Calculated properties

| crystal | space group | case | measured | theory | remark | result |
|---|---|---|---|---|---|---|
| Zn2BiBr | P3m1 | - | - | LAK | - | density of states within about 0.2 eV of the Fermi energy 0.165 states/eV per atom; average Fermi velocity 4.109 10⁵ m/s |
| Mg-Y-Ag compound MgY6Ag | P-6m2 | - | - | GGA-PBE | - | density of states within about 0.2 eV of the Fermi energy 1.456 states/eV per atom |
| ordered Sn0.5Ge0.5Pb3 | P-42m | -0.75% biaxial strain in the (001) plane | - | r²SCAN | - | density of states within about 0.2 eV of the Fermi energy 0.217 states/eV per atom; E(ε) − E(0) 0.579 meV atom⁻¹; average in-plane normal stress (+ tensile, − compressive) -0.312 GPa |
| ordered Sn1.5Ge2.5C | Imm2 | - | - | GGA-PBE | doubtful: the k-mesh, or the interpolation on it, may be too coarse | density of states within about 0.2 eV of the Fermi energy 0.164 states/eV per atom |
| Sc2AgSnN4 | P-6m2 | - | - | vdW-DF-C09 | - | density of states within about 0.2 eV of the Fermi energy 0.280 states/eV per atom |
| cadmium tin arsenide CdSnAs2 | R-3m | - | CdSnAs2 (I-42d): Young's modulus 75.3 GPa | LDA | - | density of states within about 0.2 eV of the Fermi energy 0.537 states/eV per atom; average Fermi velocity 8.076 10⁵ m/s; Voigt–Reuss–Hill shear modulus 31.72 GPa; modulus of elasticity (Hill average) 83.62 GPa; relative energy vs. the I-42d polymorph 99.46 meV atom⁻¹; Poisson's ratio νH in the Hill approximation 0.318 |
| InGa3AlNAs4 | Cm | - | - | r²SCAN | - | density of states within about 0.2 eV of the Fermi energy 0.018 states/eV per atom |
| HfWN2 | P4/mmm | on the lattice of HfNbN2 | - | GGA-PBE | - | density of states within about 0.2 eV of the Fermi energy 0.563 states/eV per atom; average Fermi velocity 6.060 10⁵ m/s |
| lanthanum neodymium hydride LaNdH6 | R-3m | - | - | LDA | doubtful | density of states within about 0.2 eV of the Fermi energy 0.810 states/eV per atom; spin polarization near the Fermi level 96.79 % |
| cobalt silicide CoSi2 | I4/mmm | - | - | WC | - | density of states within about 0.2 eV of the Fermi energy 0.350 states/eV per atom; average Fermi velocity 5.893 10⁵ m/s |
| titanium silicide TiSi | Cmmm | - | TiSi (Pnma): Young's modulus 255 GPa (polycrystal, nanoindentation at 50 mN) | GGA-PBEsol | - | density of states within about 0.2 eV of the Fermi energy 0.566 states/eV per atom; Voigt–Reuss–Hill shear modulus 58.16 GPa; modulus of elasticity (Hill average) 153.7 GPa |
| Ti2Se | P-3m1 | - | - | LDA | doubtful | density of states within about 0.2 eV of the Fermi energy 0.449 states/eV per atom |
| Li-Ag compound LiAg7 | Fm-3m | +4.5% shear strain between [001] and [110] | - | GGA-PBEsol | doubtful: the k-mesh, or the interpolation on it, may be too coarse | density of states within about 0.2 eV of the Fermi energy 0.281 states/eV per atom |
| C2NbSi | P3m1 | - | - | GGA-PBE | - | density of states within about 0.2 eV of the Fermi energy 0.382 states/eV per atom |
| MgCNi3 | Pm-3m | -0.8% uniaxial strain along [001] | - | GGA-PBE | - | density of states within about 0.2 eV of the Fermi energy 0.879 states/eV per atom; E(ε) − E(0) 0.588 meV atom⁻¹; applied uniaxial stress (σ > 0 for tension) -2.168 GPa |
| NbWC2 | R-3m | - | - | vdW-DF-C09 | - | density of states within about 0.2 eV of the Fermi energy 0.415 states/eV per atom; average Fermi velocity 7.039 10⁵ m/s |
| S3SeTaW | P3m1 | - | - | LDA | - | density of states within about 0.2 eV of the Fermi energy 0.437 states/eV per atom |
| ruthenium zirconium nitride Ru3ZrN4 | C2/m | - | - | TPSS | - | density of states within about 0.2 eV of the Fermi energy 0.522 states/eV per atom |
| B2 PtTi | Pm-3m | - | - | PW91+SOC | - | density of states within about 0.2 eV of the Fermi energy 1.483 states/eV per atom; average Fermi velocity 3.441 10⁵ m/s |
| manganese aluminum gallium carbide Mn6AlGaC2 | Fm-3m | no spin | - | LDA | - | density of states within about 0.2 eV of the Fermi energy 1.821 states/eV per atom |
| Pd-Au compound PdAu | R-3m | - | - | r²SCAN | - | density of states within about 0.2 eV of the Fermi energy 0.575 states/eV per atom; average Fermi velocity 5.476 10⁵ m/s |
| ordered Ta0.5Nb0.5Al3 | P4/mmm | -1% biaxial strain in the (001) plane | - | WC | - | density of states within about 0.2 eV of the Fermi energy 0.128 states/eV per atom |
| SnGe | I-4m2 | +2.4% uniaxial strain along [110] | - | SCAN | - | density of states within about 0.2 eV of the Fermi energy 0.453 states/eV per atom; average Fermi velocity 12.56 10⁵ m/s |
| Zr-Cu-Hg compound ZrCuHg2 | F-43m | +2% biaxial strain in the (001) plane | - | GGA-PBE | - | density of states within about 0.2 eV of the Fermi energy 0.438 states/eV per atom; average Fermi velocity 5.338 10⁵ m/s; E(ε) − E(0) 1.846 meV atom⁻¹; average in-plane normal stress (+ tensile, − compressive) 0.996 GPa |
| 1T-CrSe2 | - | +3% uniaxial strain along [11-20] | - | GGA-PBEsol | - | density of states within about 0.2 eV of the Fermi energy 0.623 states/eV per atom; average Fermi velocity 3.592 10⁵ m/s; spin polarization near the Fermi level 66.18 %; maximum local spin moment 2.499 Bohr magnetons |
| lithium titanium molybdenum oxide Li2TiMoO6 | P4/mmm | - | - | GGA-PBEsol | doubtful | density of states within about 0.2 eV of the Fermi energy 0.069 states/eV per atom |
| C3GePb3Sn | Pmm2 | -2.25% uniaxial strain along [100] | - | GGA-PBEsol | - | density of states within about 0.2 eV of the Fermi energy 0.198 states/eV per atom |
| cadmium magnesium antimonide CdMg2Sb2 | P-3m1 | - | - | r²SCAN | - | density of states within about 0.2 eV of the Fermi energy 0.098 states/eV per atom |
| calcium manganese iron phosphide CaMnFeP2 | I-4m2 | -2% biaxial strain in the (001) plane | - | WC | - | density of states within about 0.2 eV of the Fermi energy 0.907 states/eV per atom; E(ε) − E(0) 10.18 meV atom⁻¹; average in-plane normal stress (+ tensile, − compressive) -5.821 GPa |
| hafnium telluride Hf3Te4 | R-3m | +1.5% biaxial strain in the (0001) plane, other dimensions held | - | rev-vdW-DF2 | - | density of states within about 0.2 eV of the Fermi energy 0.772 states/eV per atom |
| platinum silicide PtSi | Pm-3m | - | - | LDA | - | density of states within about 0.2 eV of the Fermi energy 0.324 states/eV per atom; relative energy vs. the Pnma polymorph 418.1 meV atom⁻¹ |
| palladium silicide Pd2Si | P6_3/mmc | on the lattice of Ni2Si | - | GGA-PBE | - | density of states within about 0.2 eV of the Fermi energy 0.305 states/eV per atom |